- PbSnO3 (Cmcm, orthorhombic), neutral Sn vacancy, 30 atoms per supercell: optB88-vdW computed maximum gap around the Fermi energy 1.572 eV, computed energy of the lowest unoccupied state relative to the highest occupied state 0.753 eV [experiment: undoped PbSnO3 (Fd-3m): band gap 2.8 eV (powder, UV-vis diffuse reflectance)]
- ordered MoS1.5Se0.5 (Pmn21, orthorhombic), neutral S vacancy (site 3 of 3), 24 atoms per supercell: DFT-HSE06 computed maximum gap around the Fermi energy 0.608 eV, computed energy of the lowest unoccupied state relative to the highest occupied state 0.608 eV [experiment: MoS1.5Se0.5 (alloy, P63/mmc): optical gap 1.79 eV (1 layer, photoluminescence)]